{"formula": "UCu₄Al₈", "sg": "I4/mmm", "xc": "PBEsol+SOC", "magnetization M [μB/atom]": 0.19}
{"formula": "Ca₂MnI₆", "sg": "P3̄1m", "case": "external pressure of 1 GPa", "xc": "MVS", "magnetization M [μB/atom]": 0.56}
{"formula": "L10 FeNi", "xc": "TPSS", "magnetization M [μB/atom]": 1.65, "measured": "Fe0.5Ni0.5 (alloy, Fm-3m): saturation moment per atom 1.56 μB (single crystal, 300 K, disordered, volume magnetization)"}
{"formula": "LaCr₄Se₈", "sg": "R3̄m", "case": "ferromagnetic", "xc": "LAK", "magnetization M [μB/atom]": 0.85}
{"formula": "La6GdSe8", "sg": "Fm-3m", "case": "-3.6% biaxial strain in the (001) plane", "xc": "PBEsol", "magnetization M [μB/atom]": 0.45}
{"formula": "LuMn₆Se₈", "sg": "Fm3̄m", "xc": "PBEsol", "remark": "not the ground state", "magnetization M [μB/atom]": 1.69}
{"formula": "Fe₃Ni", "sg": "P2/m", "case": "+2% axial strain along [100] at fixed cross-section", "xc": "MS1", "magnetization M [μB/atom]": 2.19}
{"formula": "Sr₂La₂NiW₂O₁₂", "sg": "R3̄m", "xc": "r²SCAN", "magnetization M [μB/atom]": 0.11, "measured": "Sr2La2NiW2O12 (R-3): saturation moment per atom 0.1016 μB (powder, 2 K, SQUID saturation magnetization)"}